Computed values

| formula | space group | system | functional | remark | volume [Å3/atom] | measured |
|---|---|---|---|---|---|---|
| SrNiSi₂O₆ | #15 | - | PBE | - | 12 | - |
| rock-salt YAs | Fm-3m | - | r2SCAN | - | 25 | volume 24.21 Å³/atom (diffraction) |
| Ta₂CuNiAl₈ | #123 | - | r2SCAN | - | 19 | - |
| NbWO₄ | #65 | [001] axis strained uniaxially by +1.5% | PET-OMAD-S (machine-learned potential) | - | 11 | - |
| Mg₃SbBi | #156 | - | PBE | - | 28 | - |
| molybdenum mononitride | #194 | (0001) plane strained biaxially by -0.8% | PBEsol | - | 10 | unstrained MoN (P63mc): volume 10.01 Å³/atom (diffraction) |
| SrCrO4 | I41/amd | - | PBEsol | - | 15 | SrCrO4 (P21/c): volume 14.26 Å³/atom (diffraction) |
| Cs₂MnS₂ | #72 | - | PBEsol | - | 32 | volume 33.54 Å³/atom (diffraction) |
| β′-AgZn | Pm-3m | -2.25% biaxial strain in the (001) plane | r2SCAN | - | 15 | unstrained AgZn (Pm-3m): volume 15.72 Å³/atom (diffraction) |
| bismuth nickelate | #161 | in the ferromagnetic phase | RPBE | doubtful | 12 | - |
| Ge₃As₄ | #215 | - | PBEsol | - | 23 | - |
| W₅Co | #65 | under 5 GPa pressure | MACE-MPA-0 (machine-learned potential) | - | 15 | - |
| NbNiAl₂ | #119 | (001) plane strained biaxially by +3% | MACE-MPA-0 (machine-learned potential) | - | 15 | - |
| HfTaC2 | C2/m | P4/mmm order | PET-OMAD-S (machine-learned potential) | - | 12 | - |
| fluorite calcium fluoride | - | [001] axis strained uniaxially by +3% | PBEsol | - | 14 | unstrained CaF2 (Fm-3m): volume 13.59 Å³/atom (diffraction) |
| Mo₃Re₇ | #156 | under 5 GPa pressure | SevenNet-l3i5 (machine-learned potential) | - | 15 | - |
| YMnBi2 | I4/mmm | - | PBE | - | 26 | - |
| HfV₃O₈ | #8 | - | PBEsol | - | 12 | - |
| MoFe2Al | I4/mmm | - | PBEsol | - | 12 | - |
| BaSnP₂O₈ | #12 | [001] axis strained uniaxially by +0.8% | r2SCAN+D3(BJ)-ATM | - | 14 | unstrained BaSnP2O8 (C2/m): volume 14.13 Å³/atom (293 K, diffraction) |
| Nb | Im-3m | - | MACE-MPA-0 (machine-learned potential) | - | 18 | volume 18.56 Å³/atom (diffraction) |
| MgCuPCl | #25 | - | SevenNet-0 (machine-learned potential) | - | 21 | - |
| Gd₄IrIn | #216 | - | PBE+U | - | 28 | - |
| Pb3SnTe4 | Cmmm | - | GFN1-xTB (tight binding) | - | 29 | - |
| Pt₃NiGeSi₃ | #6 | under 16 GPa pressure | PBE | - | 14 | - |
| WMo3S4Se4 | P3m1 | +1% biaxial strain in the (0001) plane | MACE-MPA-0+D3(BJ) (machine-learned potential) | - | 19 | - |
| Fe₂Co₃Pd₃ | #99 | - | PBEsol | - | 12 | - |
| In₄GaAs₂Bi₃ | #119 | - | PBEsol | - | 33 | - |
| Ag₂Al₂SeS₃ | #5 | (001) plane strained biaxially by +1.5% | PBEsol | - | 22 | - |
| SiGe | #156 | under 3 GPa pressure | GFN1-xTB (tight binding) | - | 22 | - |
| GaSb | I-4m2 | - | LDA | - | 22 | - |
| eta carbide (Fe₂C) | - | (100) plane strained biaxially by +3% | SevenNet-l3i5 (machine-learned potential) | - | 10 | - |